[PET-OMat-S (machine-learned potential)] NiCu2Al3 [P4/mmm, no. 123]: softest optical mode frequency at q = 0 (negative if unstable) = 117.8 cm⁻¹
[GGA-PBEsol] Mg3Y3Pd2Au [P-62m, no. 189], (10-10) face, 19.3 Å thick: DOS within ~0.2 eV of EF = 0.823 states/eV per atom
[HSEsol] NbNiGe [I4/mmm, no. 139], (001) face, 6.4 Å thick: calculated Eg = 0.00 eV
[HISS] ordered LaAs0.5Sb0.5 [P6_3/mmc, no. 194], (11-20) face, 11.0 Å thick (remark: doubtful: the gap is so narrow that the bands may be crossed or inverted): calculated Eg = 0.12 eV
[r²SCAN] ordered MoS0.5SeTe0.5, 2D sheet (remark: doubtful): electron affinity = 3.64 eV
[r2SCAN+SOC] V9Mo2 [C2/m], (110) surface, 4.0 Å film (remark: doubtful: it includes the strain energy of another functional's geometry): γ_surf = 2.87 J/m²
[r2SCAN+D3(BJ)] Hf3S2SeTe3 [Cm], Ta substituting for Hf (next to 2 S, 1 Se and 3 Te), 1 in 9: substitution energy E_sub = 2.25 eV
[GGA-PBEsol] MgZn5SSe5 [Cm, no. 8], neutral vacancy on the Se sublattice (site 1 of 5), 36-atom supercell, referenced to the pure elements: formation enthalpy = 3.45 eV
[r2SCAN+D3(BJ)] W3Mo2S5Se5 [Cm], sheet, 1 layer: directionally averaged hole effective mass (harmonic mean) = 0.478 m_e
[HSE06] Pt3Cu4 [C2/m, no. 12], (001) face, 12.2 Å thick (remark: doubtful: it includes the strain energy of another functional's geometry): γ_surf = 1.83 J/m²
[LDA] MnPt2Al4 [R-3m]: DOS within ~0.2 eV of EF = 0.707 states/eV per atom, spin polarization near EF = -73.24 %, maximum site-projected spin moment = 1.769 μ_B
[HSE06] Cd3STe2 [P3m1, no. 156], neutral vacancy on the Te sublattice (site 4 of 4), 48-atom simulation cell: calculated widest band gap in the vicinity of the Fermi level = 1.008 eV, calculated HOMO-LUMO gap = 1.008 eV
[r²SCAN] bct tin [I4/mmm, no. 139], (001) face, 6.7 Å thick (remark: doubtful): vacuum work function = 4.27 eV; vs measured: Sn (I41/amd): work function = 4.42 eV
[SevenNet-l3i5 (machine-learned potential)] ordered Hf0.75Ti0.25S1.75Se0.25 [Cm, no. 8], neutral Se-on-S antisite defect (site 3 of 7), 36-atom supercell, referenced to the pure elements (remark: doubtful: it includes the strain energy of another functional's geometry): formation enthalpy = 0.43 eV
[DD-r2SCANH] Sr5Se4Te [I4/m], As substituting for Se, 1 in 16: calculated HOMO-LUMO gap = 1.755 eV, net spin magnetic moment per cell = 1 μ_B, maximum site-projected spin moment = 0.621 μ_B
[HSE06] CsCaP [P4/nmm, no. 129], substitutional Sc on the Ca site, 1 of 8 replaced (remark: doubtful: it includes the strain energy of another functional's geometry): substitution energy E_sub = 0.64 eV
[HSE06] WCr, (001) film, about 12 Å thick, with Mo for the outermost W: vacuum work function = 3.86 eV
[GGA-PBEsol] Zn2GeTe4 [I-42m, no. 121]: atomic volume = 29.7 Å³ per atom
[PET-OMat-S (machine-learned potential)] NiAu4Cu5 [P4/mmm, no. 123]: softest optical mode frequency at q = 0 (negative if unstable) = 41.03 cm⁻¹
[SevenNet-l3i5 (machine-learned potential)] Ti3Nb [Amm2, no. 38], (010) face, 6.3 Å thick (remark: doubtful): γ_surf = 1.48 J/m²
[HSE06] WSi2C3 [P3m1, no. 156], neutral H interstitial, 24-atom supercell, referenced to the pure elements (remark: doubtful: it includes the strain energy of another functional's geometry): formation enthalpy = -0.03 eV
[PET-MAD-S 1.6 (machine-learned potential)] Ti12Sn3Pb [Imm2, no. 44]: G_VRH = 28.47 GPa, E_VRH = 78.18 GPa, highest Γ-point phonon frequency of the simulation cell = 270.6 cm⁻¹, mixing energy relative to Ti3Sn and Ti3Pb in the Cmcm structure = 4.692 meV/atom, isotropic Poisson ratio (VRH) = 0.373, longitudinal sound speed in the polycrystalline material = 4.652 km/s
[LDA] SnH2F2 [P2_1, no. 4], 2D sheet, layer count 1: ionization energy = 6.37 eV
[GGA-PBEsol] BaSi [Pnma], neutral Ba vacancy, 32-atom cell: DOS within ~0.4 eV of EF = 0.479 states/eV per atom
[HISS+SOC] VW3CN3 [P3m1], neutral N interstitial, 32-atom cell: DOS within ~0.4 eV of EF = 0.213 states/eV per atom
[GGA-PBEsol] LaNiSnSi [Cmcm, no. 63], (001) face, 6.5 Å thick: γ_surf = 1.22 J/m²
[GGA-PBEsol] Ga3N2P [P31m, no. 157], (10-10) face, 15.3 Å thick: γ_surf = 0.55 J/m²
[r²SCAN] Ir3Rh [P4/mmm, no. 123], neutral vacancy on the Ir sublattice (next to 12 Ir), 32-atom simulation cell: DOS within ~0.4 eV of EF = 1.029 states/eV per atom
[HSE06] HgZn7SeTe7 [Pm], Bi substituting for Te (site 3 of 7), 1 in 14 (remark: doubtful): calculated widest band gap in the vicinity of the Fermi level = 0.829 eV, net spin magnetic moment per cell = 0.000 μ_B, maximum site-projected spin moment = 0.000 μ_B
[GGA-PBEsol] ordered Rb0.8K0.2H [R-3m, no. 166], neutral vacancy on the H sublattice (site 2 of 3), 40-atom supercell, referenced to the pure elements: formation enthalpy = 0.94 eV
[SevenNet-l3i5 (machine-learned potential)] Cd4HgSTe4 [R3m], P substituting for S, 1 in 4: substitution energy E_sub = 1.19 eV
[r2SCAN-L] Rh3Bi2S2 [R-3m, no. 166], neutral vacancy on the Bi sublattice (6-fold site), 28-atom simulation cell: DOS within ~0.4 eV of EF = 0.576 states/eV per atom